Computed values

Within PBE, CaCuV4O12 (space group P-1) is found to have a volume per atom of 13.9 Å3/atom.

As3N5 (space group Imm2) (on the lattice of P3N5) was studied in PBEsol, where its computed min. direct gap equals 1.985 eV.

AlB3N4 (space group Imm2) (at 6 GPa) was studied in PBE+D3(BJ), where its volume per atom equals 9.1 Å3/atom.

Within r2SCAN, ordered CsIn0.5Al0.5H3 (space group Fm-3m) is found to have a computed bandgap energy of 0.67 eV.

ScCu2InO4 (space group P2/m) (-4.5% uniaxial strain along [100]) was studied in PBE+U, where its computed min. direct gap equals 1.542 eV.

ordered Sc0.5In0.25Ga0.25N (space group Pmm2) (-0.5% biaxial strain in the (001) plane) was studied in PBE, where its E_strained − E_unstrained equals 0.807 meV per atom and its mean in-plane normal stress in the tension-positive convention equals -2.063 GPa.

Within PET-MAD-S 1.6 (machine-learned potential), BaLaAu10 (space group Pmmm) (remark: without LO-TO splitting) is found to have a highest-frequency Γ mode without LO–TO splitting of 146 cm⁻¹.

PbCdSe2 (space group Cm) was studied in PBE, where its average DOS within approximately ±0.2 eV of the Fermi level equals 0.070 states/eV per atom.

Within PBEsol, Cr3Te (space group Fm-3m) (remark: doubtful) is found to have a magnetic moment per atom of 0.11 μB per atom.

Within r2SCAN, Lu4Ti3O12 (space group R-3) (-2% biaxial strain in the (0001) plane) (remark: doubtful) is found to have a harmonic average of the effective mass of holes over crystal directions of 1.758 m_0.

Within r2SCAN, Li3VP2O8 (space group C2/m) is found to have a maximum local spin moment of 1.870 μ_B.

Sr4AgCuO8 (space group C2/m) was studied in MACE-MPA-0 (machine-learned potential), where its volume per atom equals 14.3 Å3/atom.

ordered CuIn0.5Ga0.5O2 (space group P-3m1) was studied in PBE, where its single-crystal elastic constant C33 equals 368.4 GPa, its single-crystal elastic constant C44 equals 23.15 GPa, its ν (Hill average) equals 0.355, its longitudinal acoustic velocity (polycrystalline average) equals 5.535 km s⁻¹, its polycrystalline transverse sound velocity equals 2.622 km s⁻¹ and its θD from elastic constants equals 374.9 K.

AlBN2 (space group P3m1) (-3.6% biaxial strain in the (0001) plane) was studied in PBEsol, where its computed min. direct gap equals 4.798 eV.

Within PBEsol, CuAu-ordered Al0.5Ga0.5N is found to have a computed min. direct gap of 2.596 eV.

Within GFN1-xTB (tight binding), wurtzite AlP (space group P63mc) is found to have a K0 of 69 GPa. Experiment gives AlP (F-43m) a bulk modulus of 95 GPa.

Within PBE, Ba2NiWO6 (space group Fm-3m) is found to have a maximum local spin moment of 1.603 μ_B. Experimentally, it has an ordered moment of 2.3 μB (perovskite, for Ni, neutron diffraction).

MgZnO2 (space group P4mm) (+0.75% uniaxial strain along [001]) was studied in PET-OMAD-S (machine-learned potential), where its E_strained − E_unstrained equals 0.306 meV per atom and its uniaxial stress (tension positive) equals 1.377 GPa.

Within PBEsol, LiCuO2 (space group P3m1) (+3.6% shear strain between [11-20] and [0001]) (remark: doubtful: the cell may not be fully relaxed) is found to have an E_strained − E_unstrained of 0.017 meV per atom and a shearing stress (τ) of -0.036 GPa.

Within r2SCAN, K4PI (space group R-3m) (remark: without LO-TO splitting) is found to have a highest-frequency Γ mode without LO–TO splitting of 220 cm⁻¹.

Within r2SCAN, ordered In0.75Sc0.25N (space group P3m1) is found to have a K0 of 142 GPa.

Within PBEsol, Ba2ZrSnO6 (space group Fm-3m) (at 4 GPa) is found to have a unit-cell parameter a of 8.236 Å, a density ρ of 6.904 g/cm^3, an avg. NN distance rNN of 2.226 Å, a shortest Ba–X distance (X in the first shell) of 2.912 Å, a longest Ba–neighbour distance in the first coordination sphere of 2.912 Å and a ΔV/V0 of -2.343 %.

Within LDA, rock-salt AgF (space group Fm-3m) (remark: without LO-TO splitting) is found to have a highest-frequency Γ mode without LO–TO splitting of 214 cm⁻¹. Experiment gives it a zone-centre TO phonon of 5.1 THz (NaCl structure).

AlPO4 (space group P6_3mc) (+1.2% biaxial strain in the (0001) plane) was studied in PBE+D4, where its computed bandgap energy equals 5.46 eV. When unstrained AlPO4 (phase not stated) is measured, the optical gap is 8.1 eV.

Within PBE+U, a sheet of VS2 is found to have a magnetic moment per atom of 0.33 μB per atom.

B3 ZrC was studied in LDA, where its volume per atom equals 15.8 Å3/atom. In the lab, ZrC (Fm-3m) shows a volume of 12.98 Å³/atom (298 K, diffraction).

Within SevenNet-0 (machine-learned potential), IrPt2PdSi4 (space group Pm) (+1% biaxial strain in the (001) plane) is found to have a volume per atom of 15.3 Å3/atom.

vacancy-ordered double perovskite Rb2PdI6 (+3% uniaxial strain along [111]) was studied in PET-OMat-S (machine-learned potential), where its E_strained − E_unstrained equals 1.504 meV per atom and its uniaxial stress (tension positive) equals 0.368 GPa.

La3Co2Sn7 (space group Cmmm) was studied in PBE, where its unit-cell parameter a equals 4.638 Å, its cell parameter along the b axis equals 27.79 Å and its c-axis lattice parameter equals 4.644 Å. Measurements on La3Co2Sn7 (Cmmm) find a = 4.59, b = 27.6, c = 4.6 Å (diffraction, on the paper's own axes).

Within PET-MAD-S 1.6 (machine-learned potential), Al2GaP2As (space group Imm2) is found to have a volume per atom of 21.2 Å3/atom.

Mn6Ni8Au8Si7 (space group Fm-3m) was studied in PBE, where its volume per atom equals 14.2 Å3/atom.

Within PBE, a sheet of C (+2% uniaxial strain in its plane, at right angles to a shortest lattice vector) (remark: doubtful: the k-mesh, or the interpolation on it, may be too coarse; without LO-TO splitting) is found to have a highest-frequency Γ mode without LO–TO splitting of 1541 cm⁻¹.